Relaxed structures from a DFT study of Pt on Si's site in ZrSiO4 (I41/amd)

They can include metastable forms and reference structures, such as a clean host or a free molecule. Learned potentials proposed many of the starting structures, and made any amorphous part.

A periodic cell (O64PtSi15Zr16, charge -4), relaxed in HSE06:
96
Lattice="6.6226 -6.6226 5.988 6.6226 6.6226 5.988 -6.6226 -6.6226 5.988" pbc="T T T"
O 1.213 -1.661 2.7
O -1.238 -1.594 2.71
Si -0.009 -1.627 3.763
Zr 3.193 1.603 3.841
O 3.295 -2.89 4.186
O 3.262 -0.474 4.195
O -0.087 -2.874 4.822
O 0.084 -0.471 4.889
Zr -0.064 -4.985 5.256
Si 3.271 -1.693 5.266
O -2.12 -5.19 5.616
O 2.068 -4.992 5.69
O 4.477 -4.978 5.651
O -4.475 -4.872 5.696
O 2.071 1.643 5.716
O 4.503 1.632 5.724
O 2.063 -1.7 6.34
O 4.484 -1.634 6.333
Zr -0.076 -1.677 6.745
Zr 6.6 -1.74 6.712
Zr 6.604 5.089 6.711
Si 3.299 -4.98 6.753
Si 3.288 1.643 6.794
Si -3.285 -4.786 6.853
O 6.607 -6.268 6.976
O 6.48 -3.652 6.999
O -0.025 -6.19 7.195
O 0.114 -3.78 7.154
O -2.461 -3.398 7.163
O 6.597 0.437 7.179
O 6.598 2.875 7.181
O 3.308 -6.202 7.812
O -3.194 -6.139 7.849
O 3.327 -3.768 7.835
O 3.275 0.418 7.85
O 3.285 2.869 7.853
Zr -3.338 -8.232 8.239
O 8.959 -4.036 8.189
Si 6.597 1.656 8.24
Zr 3.312 -8.278 8.251
Si -0.002 -4.96 8.269
Zr 3.289 -1.678 8.251
O 1.203 -8.256 8.645
O -1.232 -1.659 8.636
O 1.206 -1.729 8.649
O -1.243 -8.247 8.658
O 5.362 -1.667 8.707
O 7.816 -1.62 8.683
Pt 7.231 -4.679 8.825
O 1.215 -4.975 9.336
O -1.232 -4.926 9.336
O 5.371 1.647 9.306
O 7.791 1.671 9.349
O 5.386 -5.058 9.53
Si -0.015 -8.249 9.719
Si -0.02 -1.688 9.706
Zr 3.407 -4.983 9.773
Si 6.604 -1.687 9.753
Zr 3.293 1.641 9.828
Zr 9.914 1.609 9.758
O 3.184 -7.061 10.117
O 3.244 -0.478 10.148
O 3.396 -9.469 10.188
O 3.294 -2.889 10.19
O 9.983 -2.899 10.182
O 9.925 -0.454 10.2
O -0.012 -9.476 10.737
O -0.003 -0.45 10.713
O -0.026 -7.041 10.796
O -0.024 -2.884 10.799
O 6.626 -0.438 10.814
O 6.542 -2.812 10.933
Si 3.334 -8.227 11.237
Si 3.296 -1.663 11.247
Si 9.929 -1.673 11.24
Zr -0.021 -4.955 11.255
Zr 6.536 -4.981 11.297
Zr -0.002 -11.596 11.389
O 2.046 -4.983 11.697
O 4.457 -4.962 11.772
O 4.554 -7.851 12.211
O 2.106 -8.322 12.297
O 2.096 -1.651 12.329
O 4.505 -1.654 12.324
O 8.705 -1.689 12.311
O 11.123 -1.683 12.334
Zr 6.603 -1.652 12.744
Si 3.227 -4.993 12.807
O 6.662 -6.207 13.236
O 6.612 -3.743 13.236
O 3.246 -3.746 13.847
O 3.206 -6.205 13.878
Zr 3.277 -8.477 14.168
Si 6.618 -4.977 14.297
O 5.365 -4.978 15.314
O 7.844 -4.959 15.355

A periodic cell (O64PtSi15Zr16, net moment 2 μB), relaxed in HSE06 with forces of up to 0.15 eV/Å left:
96
Lattice="6.6226 -6.6226 5.988 6.6226 6.6226 5.988 -6.6226 -6.6226 5.988" pbc="T T T"
O -1.183 -1.575 2.626
O 1.231 -1.636 2.689
Si -0.001 -1.636 3.746
Zr 3.336 1.631 3.784
O 3.329 -2.886 4.183
O 3.36 -0.456 4.155
O -0.012 -2.877 4.798
O -0.1 -0.464 4.87
Zr 0 -4.968 5.239
Si 3.31 -1.658 5.24
O 4.504 -5.068 5.61
O -4.504 -4.866 5.611
O -2.09 -4.955 5.682
O 2.091 -4.98 5.682
O 4.549 1.647 5.674
O 2.12 1.671 5.741
O 2.081 -1.64 6.296
O 4.513 -1.607 6.324
Si -3.332 -4.967 6.735
Si 3.332 -4.969 6.734
Zr -0.02 -1.674 6.725
Zr 6.599 -1.632 6.696
Zr 6.649 4.942 6.694
Si 3.35 1.664 6.774
O 6.961 -6.217 6.872
O 6.283 -3.718 6.873
O 0.003 -6.178 7.145
O -0.002 -3.757 7.144
O 6.619 0.441 7.167
O 6.627 2.87 7.168
O -3.332 -6.198 7.791
O 3.333 -3.737 7.791
O 3.342 0.448 7.846
O 3.371 2.891 7.832
O 3.392 -6.15 7.854
O -3.392 -3.784 7.853
Zr -3.305 -8.285 8.231
Zr 3.333 -8.258 8.234
Si 0 -4.967 8.224
Pt 6.623 -4.967 8.233
Zr 3.306 -1.65 8.236
Si 6.623 1.655 8.245
O -1.206 -8.248 8.621
O 1.236 -8.219 8.635
O -1.236 -1.716 8.636
O 1.208 -1.687 8.621
O 7.806 -1.738 8.614
O 5.393 -1.676 8.677
O -1.214 -4.972 9.301
O 1.215 -4.963 9.3
O 5.411 1.658 9.323
O 7.834 1.653 9.323
O 7.872 -5.307 9.596
O 5.374 -4.63 9.595
Si 0.009 -8.241 9.694
Si -0.008 -1.694 9.693
Si 6.624 -1.677 9.734
Zr 9.916 1.635 9.742
Zr 3.33 1.674 9.745
Zr 3.288 -4.942 9.774
O 3.342 -9.461 10.127
O 3.263 -2.857 10.144
O 9.904 -0.474 10.127
O 3.323 -7.037 10.171
O 9.923 -2.897 10.172
O 3.295 -0.425 10.172
O 0.017 -9.471 10.727
O -0.016 -0.464 10.726
O -0.008 -7.042 10.794
O 0.008 -2.893 10.793
O 6.636 -0.435 10.785
O 6.725 -2.849 10.856
Zr 0 -11.591 11.115
Si 3.303 -8.27 11.227
Zr 0.001 -4.967 11.228
Si 3.313 -1.655 11.228
Si 9.943 -1.665 11.228
Zr 6.623 -4.967 11.341
O 2.075 -4.959 11.662
O 4.504 -4.984 11.73
O 2.071 -8.29 12.284
O 4.494 -8.31 12.328
O 2.11 -1.705 12.311
O 4.543 -1.673 12.284
O 8.752 -1.625 12.329
O 11.175 -1.644 12.284
Zr 6.642 -1.638 12.71
Si 3.274 -4.976 12.763
O 6.617 -6.197 13.173
O 6.63 -3.738 13.173
O 3.252 -6.204 13.82
O 3.28 -3.761 13.835
Zr 3.291 -8.3 14.222
Si 6.623 -4.967 14.222
O 5.394 -4.973 15.271
O 7.852 -4.96 15.271

A periodic cell (O64PtSi15Zr16), relaxed in HSE06 with forces of up to 0.25 eV/Å left:
96
Lattice="6.6226 -6.6226 5.988 6.6226 6.6226 5.988 -6.6226 -6.6226 5.988" pbc="T T T"
O -1.201 -1.587 2.647
O 1.209 -1.589 2.658
Si 0 -1.629 3.744
Zr 3.333 1.655 3.79
O 3.305 -2.86 4.159
O 3.323 -0.432 4.173
O -0.002 -2.878 4.789
O -0.006 -0.465 4.877
Zr 0 -4.968 5.239
Si 3.316 -1.652 5.241
O -4.502 -4.961 5.603
O 4.503 -4.974 5.603
O -2.09 -4.965 5.692
O 2.09 -4.97 5.691
O 4.556 1.653 5.675
O 2.128 1.655 5.767
O 2.107 -1.663 6.32
O 4.537 -1.645 6.307
Si -3.339 -4.968 6.736
Si 3.339 -4.967 6.736
Zr -0.001 -1.682 6.719
Zr 6.623 -1.635 6.689
Zr 6.624 4.945 6.688
O 6.632 -6.179 6.815
O 6.614 -3.756 6.816
Si 3.364 1.655 6.783
O -0.002 -6.177 7.14
O 0.003 -3.758 7.139
O 6.624 0.438 7.175
O 6.622 2.873 7.174
O -3.379 -6.176 7.823
O 3.38 -6.168 7.832
O -3.38 -3.766 7.832
O 3.379 -3.759 7.822
O 3.374 0.433 7.846
O 3.377 2.879 7.844
Zr -3.32 -8.27 8.231
Zr 3.322 -8.268 8.234
Si 0 -4.967 8.221
Pt 6.623 -4.968 8.238
Zr 3.321 -1.666 8.234
Si 6.623 1.655 8.248
O -1.221 -8.217 8.622
O 1.224 -8.213 8.623
O -1.224 -1.722 8.623
O 1.223 -1.718 8.621
O 5.415 -1.724 8.645
O 7.824 -1.725 8.635
O -1.217 -4.966 9.293
O 1.218 -4.969 9.293
O 5.413 1.653 9.328
O 7.833 1.658 9.328
Si 0 -8.227 9.685
O 5.41 -4.957 9.653
O 7.837 -4.979 9.653
Si 0 -1.709 9.684
Si 6.623 -1.684 9.732
Zr 3.337 1.656 9.75
Zr 9.909 1.654 9.749
Zr 3.29 -4.966 9.78
O 3.324 -9.479 10.142
O 3.319 -0.452 10.147
O 9.922 -0.456 10.142
O 3.306 -7.051 10.164
O 3.301 -2.88 10.161
O 9.94 -2.883 10.165
O 0 -9.463 10.701
O 0 -0.472 10.7
O -0.002 -7.034 10.793
O 0.002 -2.901 10.793
O 6.626 -0.434 10.776
O 6.63 -2.848 10.865
Zr 0 -11.591 11.08
Si 3.308 -8.275 11.228
Zr 0 -4.967 11.227
Si 3.308 -1.66 11.229
Si 9.938 -1.66 11.228
Zr 6.622 -4.967 11.374
O 2.067 -4.965 11.663
O 4.496 -4.968 11.755
O 2.084 -8.273 12.291
O 4.512 -8.291 12.313
O 2.086 -1.667 12.294
O 11.162 -1.661 12.291
O 4.517 -1.649 12.308
O 8.734 -1.643 12.314
Zr 6.623 -1.631 12.704
Si 3.259 -4.967 12.771
O 6.623 -6.205 13.186
O 6.623 -3.73 13.186
O 3.246 -6.191 13.832
O 3.25 -3.745 13.834
Zr 3.302 -8.289 14.222
Si 6.623 -4.968 14.222
O 5.386 -4.967 15.257
O 7.86 -4.967 15.257

A periodic cell (O64PtSi15Zr16, charge +2), relaxed in DD-RSH-CAM:
96
Lattice="6.6226 -6.6226 5.988 6.6226 6.6226 5.988 -6.6226 -6.6226 5.988" pbc="T T T"
O 1.167 -1.606 2.648
O -1.238 -1.748 2.68
Si -0.028 -1.677 3.749
Zr 3.474 1.644 3.804
O 3.285 -2.881 4.155
O 3.321 -0.461 4.186
O -0.009 -2.896 4.817
O -0.01 -0.47 4.832
Si 3.3 -1.678 5.245
Zr -0.005 -4.981 5.264
O -2.463 -4.98 5.614
O 4.457 -4.979 5.607
O 2.138 1.643 5.649
O 2.055 -4.98 5.669
O 4.579 1.642 5.675
O 2.096 -1.689 6.324
O 4.519 -1.662 6.31
Si 3.274 -4.98 6.732
Zr -0.013 -1.679 6.727
Zr 6.606 -1.536 6.718
Si 3.338 1.643 6.714
Zr 6.604 4.821 6.718
Si -3.453 -4.976 6.87
O 6.198 -6.324 7.115
O -0.042 -6.176 7.136
O -0.042 -3.786 7.135
O 6.168 -3.626 7.148
O 6.648 0.456 7.157
O 6.645 2.829 7.159
O 3.325 -6.181 7.81
O 3.322 -3.779 7.811
O 3.332 0.439 7.792
O 3.333 2.847 7.792
O -3.291 -6.19 7.908
O -3.277 -3.766 7.91
Pt 6.851 -4.977 8.046
Zr -3.316 -8.294 8.245
Zr 3.294 -8.28 8.234
Si 0.031 -4.981 8.219
Zr 3.295 -1.68 8.233
Si 6.63 1.642 8.249
O -1.222 -8.295 8.648
O 1.192 -8.277 8.642
O -1.221 -1.669 8.646
O 1.192 -1.69 8.641
O 7.79 -1.734 8.637
O 5.383 -1.579 8.67
O -1.139 -4.982 9.334
O 1.25 -4.98 9.278
O 5.42 1.642 9.32
O 7.817 1.643 9.327
O 5.51 -4.987 9.409
O 7.919 -4.974 9.457
Zr 3.37 1.643 9.611
Si -0.011 -8.295 9.717
Zr 3.334 -4.98 9.715
Si -0.011 -1.672 9.714
Si 6.593 -1.659 9.737
Zr 9.872 1.644 9.7
O 3.23 -9.529 10.147
O 3.309 -7.096 10.147
O 3.312 -2.864 10.147
O 9.908 -0.455 10.143
O 3.226 -0.43 10.147
O 9.943 -2.875 10.176
O -0.023 -9.509 10.791
O 0.004 -7.076 10.796
O 0.001 -2.887 10.796
O 6.607 -2.867 10.82
O -0.023 -0.455 10.783
O 6.616 -0.441 10.806
Zr -0.17 -11.608 11.071
Si 3.287 -8.313 11.222
Zr 0.063 -4.981 11.198
Si 9.921 -1.659 11.233
Si 3.286 -1.646 11.222
Zr 6.613 -4.981 11.303
O 2.117 -4.979 11.624
O 4.529 -4.981 11.658
O 2.076 -8.316 12.306
O 4.496 -8.312 12.3
O 11.14 -1.676 12.299
O 2.074 -1.646 12.304
O 4.494 -1.643 12.302
O 8.718 -1.648 12.313
O 1.575 -11.586 12.406
Si 3.31 -4.98 12.719
Zr 6.609 -1.66 12.716
O 6.661 -6.192 13.161
O 6.66 -3.77 13.161
O 3.28 -6.185 13.796
O 3.281 -3.773 13.795
Zr 3.307 -8.287 14.234
Si 6.658 -4.981 14.218
O 5.4 -4.981 15.242
O 7.827 -4.98 15.364

A periodic cell (O64PtSi15Zr16, charge +1, net moment 1 μB), relaxed in DD-RSH-CAM:
96
Lattice="6.6226 -6.6226 5.988 6.6226 6.6226 5.988 -6.6226 -6.6226 5.988" pbc="T T T"
O -1.198 -1.602 2.656
O 1.198 -1.601 2.656
Si 0 -1.638 3.748
Zr 3.392 1.654 3.775
O 3.307 -2.854 4.159
O 3.326 -0.436 4.172
O 0 -2.869 4.801
O 0 -0.46 4.861
Zr 0 -4.968 5.24
Si 3.317 -1.651 5.24
O -4.513 -4.967 5.627
O 4.511 -4.967 5.624
O -2.101 -4.967 5.678
O 2.101 -4.967 5.678
O 2.129 1.655 5.721
O 4.548 1.656 5.675
O 2.115 -1.663 6.322
O 4.533 -1.642 6.308
Si -3.329 -4.968 6.733
Si 3.33 -4.968 6.732
Zr 0 -1.679 6.725
Zr 6.623 -1.572 6.702
Zr 6.623 4.893 6.709
Si 3.345 1.655 6.768
O 6.618 -6.183 6.891
O 6.618 -3.734 6.882
O 0 -6.173 7.142
O 0 -3.763 7.143
O 6.623 0.459 7.169
O 6.623 2.859 7.172
O -3.361 -6.167 7.824
O 3.362 -6.167 7.824
O -3.368 -3.771 7.826
O 3.369 -3.771 7.826
O 3.353 0.444 7.834
O 3.353 2.866 7.835
Zr -3.313 -8.277 8.234
Zr 3.314 -8.277 8.234
Si 0.001 -4.968 8.213
Pt 6.627 -4.948 8.234
Zr 3.314 -1.658 8.234
Si 6.623 1.658 8.255
O -1.211 -8.236 8.632
O 1.212 -8.236 8.632
O -1.211 -1.695 8.635
O 1.211 -1.695 8.635
O 5.425 -1.708 8.641
O 7.82 -1.71 8.641
O -1.199 -4.966 9.297
O 1.201 -4.966 9.297
O 5.418 1.655 9.325
O 7.828 1.655 9.325
O 5.4 -4.991 9.58
O 7.849 -4.991 9.582
Si 0 -8.244 9.698
Si 0 -1.687 9.703
Si 6.623 -1.675 9.734
Zr 3.333 1.655 9.744
Zr 9.912 1.655 9.744
Zr 3.234 -4.969 9.762
O 3.316 -9.476 10.147
O 3.316 -0.459 10.148
O 9.929 -0.46 10.147
O 3.298 -7.059 10.159
O 3.299 -2.878 10.158
O 9.947 -2.878 10.159
O 0 -9.46 10.744
O 0 -7.04 10.792
O 0 -2.89 10.795
O 6.623 -2.862 10.836
O 0 -0.471 10.752
O 6.623 -0.449 10.79
Zr -0.001 -11.588 11.076
Si 3.306 -8.274 11.228
Zr 0.001 -4.964 11.228
Si 3.306 -1.662 11.228
Si 9.94 -1.662 11.228
Zr 6.623 -4.972 11.379
O 2.076 -4.967 11.662
O 4.495 -4.967 11.707
O 2.09 -8.265 12.296
O 4.508 -8.285 12.31
O 2.091 -1.669 12.297
O 4.509 -1.654 12.307
O 8.736 -1.654 12.307
O 11.155 -1.669 12.297
Zr 6.623 -1.635 12.711
Si 3.279 -4.968 12.755
O 6.623 -6.185 13.173
O 6.623 -3.749 13.171
O 3.271 -6.179 13.822
O 3.271 -3.757 13.822
Zr 3.309 -8.281 14.222
Si 6.623 -4.966 14.222
O 5.405 -4.967 15.271
O 7.841 -4.967 15.272

A periodic cell (O64PtSi15Zr16), relaxed in DD-RSH-CAM:
96
Lattice="6.6226 -6.6226 5.988 6.6226 6.6226 5.988 -6.6226 -6.6226 5.988" pbc="T T T"
O -1.199 -1.595 2.658
O 1.199 -1.592 2.658
Si 0 -1.635 3.747
Zr 3.338 1.65 3.795
O 3.302 -2.852 4.157
O 3.326 -0.44 4.176
O 0 -2.878 4.791
O 0 -0.489 4.888
Zr 0 -4.969 5.24
Si 3.315 -1.655 5.24
O -4.494 -4.967 5.609
O 4.489 -4.967 5.603
O -2.097 -4.967 5.689
O 2.095 -4.968 5.689
O 4.55 1.656 5.677
O 2.139 1.658 5.763
O 2.118 -1.669 6.325
O 4.531 -1.645 6.303
Si -3.335 -4.97 6.737
Si 3.335 -4.97 6.736
Zr 0 -1.683 6.724
Zr 6.622 -1.614 6.675
Zr 6.622 4.959 6.699
O 6.609 -6.15 6.844
O 6.607 -3.734 6.803
Si 3.363 1.656 6.784
O 0 -6.171 7.141
O 0 -3.765 7.143
O 6.623 0.457 7.168
O 6.623 2.874 7.174
O -3.367 -6.17 7.825
O 3.368 -6.17 7.824
O -3.38 -3.772 7.828
O 3.381 -3.772 7.827
O 3.372 0.44 7.846
O 3.373 2.87 7.847
Zr -3.319 -8.27 8.233
Zr 3.32 -8.271 8.233
Si 0.002 -4.969 8.222
Pt 6.638 -4.898 8.236
Zr 3.321 -1.665 8.235
Si 6.623 1.664 8.246
O -1.215 -8.214 8.616
O 1.216 -8.213 8.616
O -1.214 -1.71 8.629
O 1.215 -1.71 8.629
O 5.423 -1.715 8.638
O 7.821 -1.718 8.638
O -1.206 -4.965 9.297
O 1.211 -4.965 9.296
O 5.42 1.655 9.326
O 7.825 1.655 9.326
O 5.421 -5.035 9.641
O 7.835 -5.037 9.649
Si 0.001 -8.222 9.677
Si 0 -1.699 9.693
Si 6.622 -1.68 9.727
Zr 9.91 1.654 9.748
Zr 3.292 -4.973 9.778
Zr 3.334 1.654 9.75
O 3.319 -9.475 10.147
O 3.319 -0.463 10.147
O 9.925 -0.464 10.145
O 3.299 -7.063 10.163
O 3.304 -2.878 10.161
O 9.942 -2.878 10.162
O 0.001 -9.447 10.693
O 0.001 -0.477 10.721
O 0 -7.035 10.786
O 0 -2.886 10.796
O 6.623 -2.848 10.846
O 6.623 -0.446 10.779
Zr -0.003 -11.586 11.088
Si 3.307 -8.277 11.228
Zr 0.003 -4.956 11.227
Si 3.306 -1.663 11.227
Si 9.939 -1.663 11.227
Zr 6.624 -4.983 11.367
O 2.076 -4.967 11.663
O 4.486 -4.965 11.745
O 2.091 -8.268 12.292
O 4.504 -8.292 12.313
O 2.093 -1.664 12.295
O 4.507 -1.653 12.306
O 8.738 -1.653 12.306
O 11.153 -1.666 12.295
Zr 6.623 -1.636 12.702
Si 3.263 -4.967 12.769
O 6.623 -6.194 13.184
O 6.623 -3.741 13.179
O 3.253 -6.183 13.831
O 3.253 -3.753 13.832
Zr 3.302 -8.288 14.222
Si 6.624 -4.965 14.222
O 5.397 -4.968 15.262
O 7.849 -4.968 15.263

A periodic cell (O64PtSi15Zr16, charge -1, net moment 1 μB), relaxed in DD-RSH-CAM with forces of up to 0.18 eV/Å left:
96
Lattice="6.6226 -6.6226 5.988 6.6226 6.6226 5.988 -6.6226 -6.6226 5.988" pbc="T T T"
O -1.177 -1.577 2.626
O 1.23 -1.622 2.69
Si 0.001 -1.638 3.74
Zr 3.286 1.628 3.807
O 3.325 -2.879 4.184
O 3.357 -0.463 4.16
O -0.007 -2.878 4.788
O -0.1 -0.495 4.881
Zr 0.001 -4.968 5.241
Si 3.308 -1.659 5.239
O 4.473 -5.067 5.6
O -4.471 -4.867 5.599
O -2.089 -4.96 5.691
O 2.089 -4.974 5.692
O 4.545 1.645 5.682
O 2.141 1.693 5.78
O 2.09 -1.643 6.295
O 4.504 -1.611 6.319
Si -3.329 -4.968 6.74
Si 3.33 -4.967 6.74
Zr -0.02 -1.676 6.718
Zr 6.594 -1.682 6.673
Zr 6.65 4.993 6.672
O 6.936 -6.206 6.798
O 6.312 -3.729 6.799
Si 3.366 1.669 6.792
O 0.004 -6.17 7.146
O -0.004 -3.765 7.145
O 6.616 0.442 7.167
O 6.631 2.868 7.167
O -3.345 -6.197 7.789
O 3.346 -3.738 7.789
O 3.387 2.889 7.849
O 3.391 -6.144 7.854
O -3.39 -3.791 7.853
O 3.354 0.454 7.855
Zr -3.31 -8.279 8.236
Zr 3.341 -8.249 8.232
Si 0 -4.967 8.232
Pt 6.622 -4.969 8.234
Zr 3.31 -1.655 8.234
Si 6.623 1.655 8.235
O -1.201 -8.236 8.612
O 1.234 -8.203 8.62
O -1.233 -1.732 8.618
O 1.202 -1.699 8.613
O 7.8 -1.736 8.614
O 5.393 -1.69 8.678
O -1.213 -4.975 9.3
O 1.213 -4.96 9.301
O 5.421 1.659 9.323
O 7.825 1.652 9.322
Si 0.014 -8.224 9.676
O 7.861 -5.279 9.668
O 5.384 -4.655 9.67
Si -0.014 -1.711 9.675
Si 6.623 -1.675 9.727
Zr 3.332 1.677 9.749
Zr 3.338 -4.939 9.793
Zr 9.914 1.633 9.752
O 3.343 -9.45 10.127
O 3.267 -2.848 10.148
O 9.903 -0.484 10.128
O 3.323 -7.046 10.174
O 9.923 -2.889 10.175
O 3.299 -0.434 10.172
O 0.038 -9.45 10.688
O -0.037 -0.485 10.687
O -0.01 -7.046 10.786
O 0.011 -2.89 10.786
O 6.629 -0.434 10.776
O 6.722 -2.817 10.869
Zr 0 -11.591 11.127
Si 3.302 -8.269 11.228
Zr -0.001 -4.968 11.227
Si 3.315 -1.653 11.228
Si 9.944 -1.666 11.228
Zr 6.624 -4.967 11.327
O 2.078 -4.957 11.669
O 4.482 -5.005 11.768
O 2.079 -8.29 12.282
O 4.483 -8.309 12.328
O 2.12 -1.701 12.309
O 4.534 -1.669 12.284
O 8.762 -1.625 12.328
O 11.167 -1.645 12.281
Zr 6.645 -1.636 12.706
Si 3.257 -4.982 12.78
O 6.619 -6.195 13.178
O 6.626 -3.74 13.178
O 3.236 -6.201 13.837
O 3.269 -3.766 13.843
Zr 3.282 -8.309 14.224
Si 6.623 -4.968 14.222
O 5.395 -4.971 15.265
O 7.851 -4.964 15.266

A periodic cell (O64PtSi15Zr16, charge -2), relaxed in DD-RSH-CAM with forces of up to 0.16 eV/Å left:
96
Lattice="6.6226 -6.6226 5.988 6.6226 6.6226 5.988 -6.6226 -6.6226 5.988" pbc="T T T"
O 0.451 0.386 0.799
O -1.175 -1.586 2.623
O 1.242 -1.637 2.71
Si -0.003 -1.635 3.739
O 1.269 1.204 3.693
Zr 3.242 1.612 3.807
O 3.334 -2.892 4.197
O 3.386 -0.483 4.15
O -0.011 -2.881 4.786
O -0.146 -0.504 4.886
Zr 0 -4.968 5.239
Si 3.304 -1.663 5.24
O 4.464 -5.113 5.594
O -4.463 -4.821 5.594
O -2.087 -4.956 5.695
O 2.087 -4.979 5.694
O 4.54 1.642 5.683
O 2.136 1.715 5.789
O 2.076 -1.634 6.283
O 4.484 -1.582 6.329
Si -3.333 -4.965 6.741
Si 3.333 -4.97 6.741
Zr -0.03 -1.671 6.714
Zr 6.58 -1.725 6.674
Zr 6.667 5.036 6.673
O 6.173 -3.698 6.787
Si 3.366 1.676 6.792
O 0.005 -6.169 7.147
O -0.004 -3.766 7.147
O 6.612 0.44 7.165
O 6.634 2.87 7.165
O -3.33 -6.209 7.77
O 3.33 -3.726 7.77
O 3.382 -6.143 7.857
O -3.381 -3.792 7.857
O 3.343 0.463 7.859
O 3.393 2.894 7.851
Zr -3.307 -8.283 8.233
Zr 3.353 -8.238 8.234
Si 0 -4.967 8.241
Pt 6.624 -4.967 8.234
Zr 3.308 -1.652 8.235
Si 6.623 1.655 8.226
O -1.192 -8.247 8.608
O 1.239 -8.197 8.617
O -1.238 -1.738 8.617
O 1.193 -1.688 8.609
O 7.798 -1.727 8.612
O 5.382 -1.675 8.698
O -1.214 -4.978 9.303
O 1.215 -4.957 9.303
O 5.421 1.66 9.32
O 7.825 1.651 9.32
Si 0.022 -8.225 9.675
O 5.354 -4.518 9.68
Si -0.021 -1.71 9.676
Si 6.626 -1.678 9.727
Zr 3.381 -4.924 9.795
Zr 9.919 1.625 9.752
Zr 3.327 1.685 9.753
O 3.35 -9.444 10.124
O 3.237 -2.829 10.139
O 9.896 -0.491 10.124
O 3.33 -7.046 10.176
O 9.916 -2.889 10.176
O 3.289 -0.42 10.185
O 0.06 -9.454 10.679
O -0.06 -0.481 10.679
O -0.013 -7.05 10.784
O 0.013 -2.885 10.784
O 6.634 -0.432 10.773
O 6.769 -2.809 10.874
Zr 0.001 -11.59 11.192
Si 3.3 -8.267 11.228
Zr 0.001 -4.968 11.229
Si 9.946 -1.668 11.228
Si 3.319 -1.649 11.228
Zr 6.623 -4.967 11.263
O 2.083 -4.954 11.671
O 4.487 -5.027 11.777
O 2.078 -8.297 12.28
O 4.477 -8.317 12.332
O 2.138 -1.731 12.317
O 4.547 -1.678 12.271
O 8.769 -1.618 12.332
O 11.167 -1.637 12.28
Zr 6.653 -1.642 12.702
Si 3.258 -4.989 12.78
O 6.619 -6.193 13.173
O 6.627 -3.742 13.173
O 3.23 -6.206 13.839
O 3.28 -3.775 13.847
Zr 3.27 -8.319 14.222
Si 6.623 -4.967 14.222
O 5.397 -4.971 15.271
O 7.848 -4.963 15.272

A periodic cell (O64PtSi15Zr16, charge -3, net moment 1 μB), relaxed in DD-RSH-CAM with forces of up to 0.16 eV/Å left:
96
Lattice="6.6226 -6.6226 5.988 6.6226 6.6226 5.988 -6.6226 -6.6226 5.988" pbc="T T T"
O 1.229 -1.65 2.691
O -1.217 -1.646 2.681
Si 0.001 -1.653 3.733
Zr 3.313 1.632 3.851
O 3.333 -2.884 4.198
O 3.332 -0.476 4.152
O -0.009 -2.885 4.797
O -0.014 -0.5 4.864
Zr -0.023 -4.985 5.24
Si 3.306 -1.656 5.243
O 4.404 -5.12 5.568
O -2.124 -4.974 5.683
O 2.05 -4.976 5.689
O -4.523 -4.945 5.655
O 4.549 1.647 5.704
O 2.134 1.628 5.83
O 2.089 -1.667 6.298
O 4.485 -1.524 6.318
Si 3.297 -4.991 6.734
O 5.99 -3.593 6.711
Zr -0.004 -1.67 6.718
Zr 6.605 -1.729 6.674
Zr 6.623 5.075 6.67
Si -3.344 -4.974 6.76
Si 3.368 1.647 6.814
O 6.573 -6.293 6.888
O -0.017 -6.178 7.149
O -0.013 -3.775 7.144
O 6.598 0.446 7.155
O 6.624 2.855 7.171
O -3.316 -6.198 7.806
O 3.321 -6.188 7.814
O -3.298 -3.758 7.822
O 3.331 -3.754 7.769
O 3.369 0.441 7.885
O 3.375 2.873 7.862
Zr -3.32 -8.271 8.238
Zr 3.34 -8.264 8.233
Si 0.015 -4.975 8.239
Pt 7.038 -4.231 8.208
Zr 3.339 -1.671 8.228
Si 6.608 1.647 8.23
O -1.198 -8.253 8.633
O 1.234 -8.194 8.59
O -1.213 -1.737 8.608
O 1.222 -1.728 8.606
O 5.397 -1.627 8.683
O 7.869 -1.52 8.684
O -1.192 -4.979 9.308
O 1.229 -4.97 9.291
O 5.408 1.649 9.33
O 7.815 1.638 9.32
O 5.365 -4.98 9.526
Si 0.04 -8.239 9.677
O 7.997 -5.095 9.656
Si 0.005 -1.727 9.668
Si 6.636 -1.681 9.716
Zr 9.917 1.631 9.739
Zr 3.448 -4.974 9.766
Zr 3.284 1.651 9.761
O 3.317 -2.863 10.149
O 9.936 -0.477 10.135
O 3.309 -9.49 10.16
O 3.299 -7.082 10.168
O 9.941 -2.876 10.165
O 3.297 -0.452 10.177
O -0.011 -0.486 10.647
O 0.147 -9.468 10.662
O 0.01 -7.051 10.774
O 0.007 -2.904 10.768
O 6.605 -0.454 10.802
O 6.651 -2.833 10.859
Si 3.306 -8.289 11.232
Zr 0.032 -4.97 11.238
Zr 6.622 -4.996 11.204
Si 3.317 -1.668 11.231
Si 9.936 -1.666 11.224
Zr -0.074 -11.637 11.28
O 2.095 -4.972 11.679
O 4.509 -4.964 11.765
O 2.111 -8.299 12.316
O 4.514 -8.288 12.298
O 2.117 -1.681 12.302
O 4.522 -1.672 12.305
O 11.131 -1.685 12.297
O 8.731 -1.649 12.291
Zr 6.629 -1.664 12.71
Si 3.279 -4.965 12.77
O 6.603 -6.206 13.173
O 6.63 -3.754 13.173
O 3.281 -6.183 13.829
O 3.263 -3.755 13.84
Zr 3.301 -8.291 14.224
Si 6.625 -4.978 14.229
O 5.397 -4.964 15.282
O 7.855 -4.998 15.27
